Zr4Ni2N (Fd-3m); r2SCAN; heat of formation: -0.84 eV per atom
Na2NpVO6 (C2/m); r2SCAN; heat of formation: -2.63 eV per atom
V2WSi2 (P4/mbm); r2SCAN; heat of formation: -0.40 eV per atom
Na6SbF12 (R-3); r2SCAN; heat of formation: -2.64 eV per atom
Ni5InSe8 (F-43m); r2SCAN; heat of formation: -0.37 eV per atom
Ag8GeTe6 (P1); r2SCAN+rVV10; heat of formation: -0.06 eV per atom; vs observed: Ag8GeTe6 (F-43m): formation enthalpy -217.5 kJ/mol (EMF with solid Ag+ electrolyte)
Ti8RhBi2 (C2/m); r2SCAN; heat of formation: -0.23 eV per atom
Zr4NiCu (Cmmm); r2SCAN; heat of formation: -0.18 eV per atom
RhIr2Ga3 (P4/mmm); r2SCAN; heat of formation: -0.53 eV per atom
Mg2PdSi2 (P4/mbm); r2SCAN; heat of formation: -0.36 eV per atom
Sc3HfNi2 (Pmc2_1); r2SCAN; heat of formation: -0.33 eV per atom
NaLiCaBr4 (Imma); r2SCAN+rVV10; heat of formation: -1.98 eV per atom
CsFeSbF6 (P1); r2SCAN+U; heat of formation: -2.60 eV per atom
VCr3 (P4/mmm); r2SCAN; heat of formation: 0.03 eV per atom
W2Fe3Ga2 (R3m); r2SCAN; heat of formation: 0.15 eV per atom
LuAM (LuAM); r2SCAN; heat of formation: -3.66 eV per atom